## LiMgAs (F-43m), (111) surface
r2SCAN+rVV10 results
remark: may be polar
surface energy σ: 0.8 J/m²

## Ga2Hf (I4_1/amd)
DFT-r2SCAN results
mean atomic volume: 17 Å3/atom
experimental value: volume 17.36 Å³/atom (diffraction)

## 4H-SiC sample with 10^16.5 aluminum impurity atoms per cubic centimeter, grown at an anion share of 0.9 and a temperature of 1200 °C
VASP (PBEsol) results
remark: in holes, at the solubility limit
log10 of the maximum achievable doping in cm⁻³: 18.68

## θ-copper dialuminide
DFT-r2SCAN results
magnetic moment: 0.0 μB per atom

## Ba2Ca2Hf2O9 (P2_1)
DFT-r2SCAN results
average surface energy γ_avg of the Wulff particle: 0.73 J/m²
fraction of the Wulff shape covered by the predominant {hkl} family: 51 %
Wulff shape flatness: 1.88
E_f of a 5 nm nanoparticle: -3.096 eV/atom

## Bi2Sr4O (I4/mmm)
r2SCAN+rVV10 results
magnetic moment: 0.0 μB per atom

## (0 0 1)-oriented PdNiLa2 surface (Amm2)
RPBE results
E_ads(N) from RPBE: -1.17 eV

## BeCaGe (P4/nmm)
DFT-r2SCAN results
incompressibility: 61 GPa